Simulation summary

| Formula | Space group | Case | Functional | Remark | Cell volume per atom [A^3/atom] | measured |
|---|---|---|---|---|---|---|
| hexagonal Rb6AuCuO2 | P-6m2, no. 187 | - | PET-MAD-S 1.6 (machine-learned potential) | - | 34.4 | - |
| tetragonal La2NiZnSb4 | P-4m2, no. 115 | (110) in-plane biaxial strain of -2.4% | PBEsol | - | 23.4 | - |
| tetragonal ScYN2 | P4/mmm, no. 123 | - | r2SCAN | - | 13.2 | - |
| InGa2AlO6 | Cm | - | SevenNet-l3i5+D3(BJ) (machine-learned potential) | - | 11.3 | - |
| rhombohedral HfMoCSi | R3m, no. 160 | - | r2SCAN | - | 14.2 | - |
| monoclinic Hf2WMoN4 | C2/m, no. 12 | at a pressure of 4.5 GPa | r2SCAN | - | 10.7 | - |
| monoclinic ordered NiGe0.5Si0.5 | P2_1/m, no. 11 | (001) in-plane biaxial strain of +1.2% | PBEsol | - | 12.6 | - |
| tetragonal AgSbF2Br2 | P4mm, no. 99 | (001) in-plane biaxial strain of -1% | LDA | doubtful: it relaxed to a cell whose proportions differ from the given one's by over 8% | 18.1 | - |
| orthorhombic ordered Mg0.875Zn0.125O | Cmmm, no. 65 | - | PBE+U | - | 9.7 | - |
| cubic ordered Mg0.5Cd0.5Ag | Fm-3m, no. 225 | - | PET-OMAD-S (machine-learned potential) | - | 17.8 | volume 18.29 Å³/atom (diffraction) |
| cubic FeCoZnSi | F-43m, no. 216 | at a pressure of 6 GPa | PET-OMat-S (machine-learned potential) | - | 11.6 | - |
| tetragonal WCu | P4/nmm, no. 129 | - | EAM (force field) | doubtful: it relaxed to a cell whose proportions differ from the given one's by over 8% | 14.5 | - |
| monoclinic Sn5Ge | Cm, no. 8 | (010) in-plane biaxial strain of +3.6% | PBEsol | - | 34.0 | - |
| tetragonal KNa2Ni2F7 | I4/mmm, no. 139 | - | PBE+U | - | 13.4 | - |
| BaTiO2S | P4/mmm | at 2.5 GPa | PBEsol | - | 15.6 | - |
| anatase-type tin dioxide | - | (001) in-plane biaxial strain of -1.2% | PET-OMat-S (machine-learned potential) | - | 14.1 | unstrained SnO2 (P42/mnm): volume 11.91 Å³/atom (diffraction) |
| Ni2Cu3Al | Pm | +2.4% biaxial strain in the (001) plane | EAM (force field) | - | 12.7 | - |
| ω-tantalum | P6/mmm, no. 191 | - | PBEsol | - | 18.0 | Ta (P-421m): volume 18.41 Å³/atom (diffraction) |
| rhombohedral Ni3SeO6 | R3, no. 146 | - | PBEsol | - | 9.6 | - |
| AgBS2 | I-42d | - | PET-OMat-S+D3(BJ) (machine-learned potential) | - | 15.7 | - |
| orthorhombic ordered Hf0.75Ti0.25O2 | C222, no. 21 | (001) in-plane biaxial strain of +1% | MACE-MPA-0+D3(BJ) (machine-learned potential) | - | 13.5 | - |
| tetragonal strontium zirconate | P4/mbm, no. 127 | - | PBEsol | - | 13.7 | SrZrO3 (Pnma): volume 13.79 Å³/atom (diffraction) |
| hcp hafnium | - | - | PBE | doubtful | 22.6 | volume 22.38 Å³/atom (diffraction) |
| monoclinic Ge5C3 | Pm, no. 6 | - | PET-MAD-S 1.6 (machine-learned potential) | - | 14.3 | - |
| ferroelectric orthorhombic zirconia | - | - | PBE | - | 11.6 | volume 11.28 Å³/atom (diffraction) |
| β-quartz silica | - | (0001) in-plane biaxial strain of -1% | Tersoff (force field) | - | 14.2 | unstrained SiO2 (P6222): volume 13.23 Å³/atom (diffraction) |
| monoclinic ruthenium tetroxide | C2/c, no. 15 | at a pressure of 6 GPa | PET-OMat-S+D3(BJ) (machine-learned potential) | - | 12.7 | - |
| cubic perovskite strontium titanate | - | - | LDA | - | 11.5 | volume 11.85 Å³/atom (diffraction) |
| NiSi | P63/mmc | started as NiAs type | RPBE | - | 13.2 | NiSi (Pnma): volume 12.09 Å³/atom (diffraction) |
| tetragonal Mg4As2S | P4/mmm, no. 123 | - | PET-OMat-S (machine-learned potential) | - | 22.2 | - |
| hexagonal CaZn2 | P6/mmm, no. 191 | - | r2SCAN | - | 21.6 | - |
| W2MoSi6 | C222 | +1.5% biaxial strain in the (001) plane | WC | - | 13.7 | - |